Calculated properties

crystal	symmetry	system	functional	remark	result	experiment
rhombohedral PtCoNi<sub>6</sub>	R-3m	-	r²SCAN	doubtful: it includes the strain energy of another functional's geometry	E<sub>form</sub> 0.06 eV/atom	-
Se	C2/m	-	r²SCAN	doubtful: the k-mesh, or the interpolation on it, may be too coarse	density of states N(E) averaged over approximately E<sub>F</sub> ± 0.2 eV 0.101 states/eV per atom	-
WMoO6	Cmmm	-	PBE	-	E<sub>form</sub> -1.99 eV/atom	-
rhombohedral NaMo<sub>6</sub>Se<sub>8</sub>	R-3	+1.2% biaxial strain in the (0001) plane	PBEsol	-	cell volume per atom 20.6 A^3/atom	unstrained NaMo6Se8 (R-3): volume = 20.66 Å³/atom (300 K, diffraction)
orthorhombic TiTaMo<sub>2</sub>	Imm2	+1% biaxial strain in the (100) plane	PBEsol	-	cell volume per atom 16.1 A^3/atom	-
tetragonal FeCo<sub>2</sub>Ni	P4/mmm	-	LDA	-	density of states N(E) averaged over approximately E<sub>F</sub> ± 0.2 eV 1.315 states/eV per atom; Fermi velocity averaged over the Fermi surface 2.559 10⁵ m/s; spin polarization around the Fermi energy -42.82 %; maximum site-projected spin moment 2.183 μ_B	-
InAlSb2	P3m1	+1% biaxial strain in the (0001) plane	PET-OMAD-S+D3(BJ) (machine-learned potential)	without LO-TO splitting	maximum zone-center phonon frequency (no LO-TO splitting) 306 cm^-1	-
orthorhombic CaZn<sub>6</sub>O<sub>7</sub>	Imm2	-	LDA	-	calculated smallest valence-to-conduction band gap at the same k-point 1.200 eV	-
trigonal PtTeSe	P3m1	-	optB88-vdW	-	cell volume per atom 24.2 A^3/atom	-
wurtzite AlN	P63mc	-	revPBE	-	calculated band gap E<sub>g</sub> 4.21 eV	band gap = 6.23 eV (wurtzite, direct)
monoclinic Au<sub>2</sub>CuSn<sub>3</sub>	C2/m	+2% uniaxial strain along [010]	PBEsol	-	longest Cu bond length in the first coordination shell 2.752 Å; average lateral strain -0.793 %	-
rhombohedral In<sub>2</sub>Ga<sub>2</sub>AlN<sub>5</sub>	R3m	-	PET-OMat-S (machine-learned potential)	-	modulus of rigidity (Hill average) 80.75 GPa; VRH-averaged elastic modulus E 204.4 GPa	-